Relaxed structures from a DFT study of As on Sb's site in Sb2S3 (Pnma)

They can include metastable forms and reference structures, such as a clean host or a free molecule. Learned potentials proposed many of the starting structures, and made any amorphous part.

A periodic cell (AsS36Sb23, charge -2), relaxed in DD-RSH-CAM:
60
Lattice="0 0 -11.2231 0 -11.4668 0 -11.522 0 0" pbc="T T T"
Sb -9.748 -7.353 -10.475
Sb -5.842 -6.878 -10.352
Sb -2.066 -6.83 -10.325
S -9.636 -1.437 -10.154
S -5.802 -1.446 -10.121
S -1.978 -1.448 -10.1
S -1.848 -9.124 -9.57
S -5.725 -9.129 -9.411
S -9.322 -9.212 -8.926
Sb -3.876 -2.554 -8.864
Sb -7.734 -2.512 -8.893
Sb -0.03 -2.515 -8.891
S -0.08 -6.31 -8.699
S -7.595 -6.155 -8.636
S -3.833 -6.206 -8.628
S -7.697 -0.539 -7.359
Sb -7.668 -8.205 -7.301
S -3.867 -0.575 -7.335
S -11.517 -0.546 -7.34
Sb -0.014 -8.239 -7.131
Sb -3.786 -8.194 -6.963
S -5.775 -3.465 -6.553
S -9.598 -3.433 -6.572
S -1.915 -3.407 -6.6
S -9.617 -7.172 -5.938
S -1.848 -7.115 -5.809
S -5.46 -7.026 -5.667
Sb -9.57 -1.159 -5.648
Sb -5.682 -1.157 -5.559
Sb -1.903 -1.194 -5.577
Sb -3.957 -4.569 -4.873
Sb -7.733 -4.514 -4.854
Sb -0.066 -4.546 -4.794
S -4.178 -10.17 -4.748
S -7.792 -10.1 -4.583
S -11.513 -9.993 -4.502
S -3.851 -2.258 -3.874
S -0.034 -2.275 -3.863
S -7.708 -2.299 -3.835
Sb -5.835 -9.024 -3.414
Sb -9.608 -8.854 -3.407
Sb -1.955 -8.99 -3.132
S -1.924 -5.169 -3.07
S -9.635 -5.144 -3.085
S -5.766 -5.136 -3.092
S -1.965 -11.012 -1.775
S -5.784 -10.968 -1.745
S -9.603 -10.671 -1.64
S -0.275 -7.894 -1.57
Sb -1.896 -3.186 -1.56
Sb -5.751 -3.144 -1.582
Sb -9.59 -3.171 -1.539
S -3.861 -8.033 -0.995
S -7.677 -8.011 -0.834
S -7.655 -4.25 -0.328
S -11.503 -4.241 -0.28
S -3.831 -4.238 -0.314
As -11.161 -9.575 -0.209
Sb -7.468 -10.309 -0.011
Sb -3.589 -10.251 -0.011
